Computed values

Calculations on rhombohedral Ba4CaS5 (R-3m) with G0W0 with the Bethe-Salpeter equation (from r2SCAN) (remark: estimated for the indirect exciton, with the direct one at 3.72 eV) yield a calculated optical gap E_opt from G_0W_0 plus the Bethe-Salpeter equation of 3.44 eV. Calculations on tetragonal LiGaS2 (I-42d) with G0W0 with the Bethe-Salpeter equation (from r2SCAN) yield a calculated optical gap E_opt from G_0W_0 plus the Bethe-Salpeter equation of 4.73 eV, a lowest G₀W₀-BSE excitation energy at Q = 0 of 4.73 eV and a calculated binding energy of the exciton associated with the optical gap of 0.24 eV. Measurements on LiGaS2 (Pna21) find a band gap of 3.93 eV (300 K, optical absorption). With G0W0 with the Bethe-Salpeter equation (from r2SCAN), we obtain for orthorhombic K4CdZnS4 (I222) a calculated optical gap E_opt from G_0W_0 plus the Bethe-Salpeter equation of 3.91 eV, a lowest G₀W₀-BSE excitation energy at Q = 0 of 3.91 eV and a calculated binding energy of the exciton associated with the optical gap of 0.36 eV. With G0W0 with the Bethe-Salpeter equation (from r2SCAN), we obtain for orthorhombic NaBeN (Pnma) (remark: estimated for the indirect exciton, with the direct one at 3.38 eV) a calculated optical gap E_opt from G_0W_0 plus the Bethe-Salpeter equation of 3.23 eV. With G0W0 with the Bethe-Salpeter equation (from r2SCAN), we obtain for BaB2O4 (R-3c) a calculated optical gap E_opt from G_0W_0 plus the Bethe-Salpeter equation of 6.63 eV, a lowest G₀W₀-BSE excitation energy at Q = 0 of 6.73 eV and a calculated binding energy of the exciton associated with the optical gap of 0.86 eV. Experimentally, BaB2O4 (R3c) has a band gap of 6.2 eV (direct). With G0W0 with the Bethe-Salpeter equation (from r2SCAN), we obtain for tetragonal Cs2(N3)Br (P4/mmm) a calculated optical gap E_opt from G_0W_0 plus the Bethe-Salpeter equation of 4.74 eV, a lowest G₀W₀-BSE excitation energy at Q = 0 of 4.76 eV and a calculated binding energy of the exciton associated with the optical gap of 2.06 eV. With G0W0 with the Wannier-Mott model (from r2SCAN), we obtain for tetragonal BeGa2S4 (I-4) (remark: with the binding by the Wannier-Mott model) a calculated optical gap E_opt from G_0W_0 plus the Bethe-Salpeter equation of 4.35 eV. Calculations on orthorhombic NbICl3 (Imm2) with G0W0 with the Wannier-Mott model (from r2SCAN) (remark: with the Wannier-Mott model standing in for that equation) yield a calculated optical gap E_opt from G_0W_0 plus the Bethe-Salpeter equation of 1.00 eV. Calculations on orthorhombic LiMg2AlF8 (Cmm2) with G0W0 with the Bethe-Salpeter equation (from r2SCAN) yield a calculated optical gap E_opt from G_0W_0 plus the Bethe-Salpeter equation of 11.37 eV, a lowest G₀W₀-BSE excitation energy at Q = 0 of 11.37 eV and a calculated binding energy of the exciton associated with the optical gap of 1.58 eV. With G0W0 with the Bethe-Salpeter equation (from r2SCAN), we obtain for triclinic AgAl3S5 (P1) (remark: estimated for the indirect exciton, with the direct one at 4.12 eV) a calculated optical gap E_opt from G_0W_0 plus the Bethe-Salpeter equation of 4.00 eV. Calculations on InSnBr3 (Cmcm) with G0W0 with the Wannier-Mott model (from r2SCAN) (remark: with the Wannier-Mott model standing in for that equation, estimated for the indirect exciton, with the direct one at 2.95 eV) yield a calculated optical gap E_opt from G_0W_0 plus the Bethe-Salpeter equation of 2.69 eV. Calculations on KTaCl6 (C2/c) with G0W0 with the Bethe-Salpeter equation (from r2SCAN) yield a calculated optical gap E_opt from G_0W_0 plus the Bethe-Salpeter equation of 3.42 eV, a lowest G₀W₀-BSE excitation energy at Q = 0 of 3.44 eV and a calculated binding energy of the exciton associated with the optical gap of 1.60 eV. Calculations on tetragonal YOCl with G0W0 with the Bethe-Salpeter equation (from r2SCAN) yield a calculated optical gap E_opt from G_0W_0 plus the Bethe-Salpeter equation of 6.75 eV, a lowest G₀W₀-BSE excitation energy at Q = 0 of 6.78 eV and a calculated binding energy of the exciton associated with the optical gap of 0.54 eV. With G0W0 with the Bethe-Salpeter equation (from r2SCAN), we obtain for Cs3TaS4 (Cmc21) a calculated optical gap E_opt from G_0W_0 plus the Bethe-Salpeter equation of 3.43 eV, a lowest G₀W₀-BSE excitation energy at Q = 0 of 3.45 eV and a calculated binding energy of the exciton associated with the optical gap of 1.31 eV. Calculations on monoclinic Na3Mg2SbO6 (C2/m) with G0W0 with the Bethe-Salpeter equation (from r2SCAN) (remark: estimated for the indirect exciton, with the direct one at 5.70 eV) yield a calculated optical gap E_opt from G_0W_0 plus the Bethe-Salpeter equation of 5.58 eV. Calculations on orthorhombic KAlSCl2 (Ima2) with G0W0 with the Bethe-Salpeter equation (from r2SCAN) yield a calculated optical gap E_opt from G_0W_0 plus the Bethe-Salpeter equation of 5.42 eV, a lowest G₀W₀-BSE excitation energy at Q = 0 of 5.42 eV and a calculated binding energy of the exciton associated with the optical gap of 0.95 eV.